crystal, symmetry, case, method, remark, result, measured
intermetallic TiPt3, "Pmmn, no. 59", on the lattice of TiAu3, r2SCAN, -, mean nearest-neighbour distance 2.799 Å; mean distance d_avg of the 12 nearest atoms from the Pt site 2.884 Å, -
intermetallic IrNiCu2, "C2/m, no. 12", +1% biaxial strain in the (100) plane, HSE06, -, calculated Eg 0.00 eV, -
GaAl4AsSb4, Imm2, -, revTPSS, -, electron band mass 0.11 m₀, -
lanthanum iron aluminum selenide La2FeAlSe6, "Fm-3m, no. 225", -, PBEsol, -, enthalpy of formation -0.99 eV/atom, -
cesium iridium fluoride Cs2IrF6, "Fm-3m, no. 225", +2% biaxial strain in the (111) plane, r2SCAN, -, mean atomic volume 20.7 A^3/atom, "unstrained Cs2IrF6 (P-3m1): volume 18.78 Å³/atom (296 K, diffraction)"
lead ruthenium oxide PbRuO3, "P2_1/m, no. 11", at 6 GPa, LDA, doubtful, electron band mass 0.93 m₀, -
lead oxide Pb3O4, "P4_2/mbc, no. 135", -, r2SCAN, -, a-axis lattice constant 8.903 Å; c-axis length 6.645 Å; volumetric mass density 8.646 g/cm^3; mean nearest-neighbour distance 2.194 Å; shortest Pb nearest-neighbour distance 2.156 Å; longest Pb–X distance (X = first-shell neighbor) 2.337 Å, "a = 8.815, c = 6.565 Å (minium), density 9.1 g/cm³ (298 K)"
intermetallic TaPtNi2, "P4/mmm, no. 123", -, AM05, -, N(E) within ~0.2 eV of EF 1.284 states/eV per atom; Fermi-surface average of vF 1.881 10⁵ m/s, -
intermetallic MnAg2Sn, "Fm-3m, no. 225", -, r2SCAN, -, maximum site-projected spin moment 4.180 μB, -
AlB2-type HfB2, "P6/mmm, no. 191", +2% uniaxial strain along [0001], AM05, -, N(E) within ~0.2 eV of EF 0.101 states/eV per atom; strain-induced change in total energy 5.255 meV atom⁻¹; uniaxial tensile stress (negative in compression) 8.745 GPa, -
SeS, "P1, no. 1", +2% biaxial strain in the (001) plane, PET-MAD-S 1.6+D3(BJ) (machine-learned potential), doubtful: it relaxed to a cell whose proportions differ from the given one's by over 8%, "strain-induced change in total energy 0.832 meV atom⁻¹; average in-plane normal stress (+ tensile, − compressive) 0.231 GPa", -
InMnGaBr6, P312, -, B3LYP, -, maximum site-projected spin moment 4.485 μB, -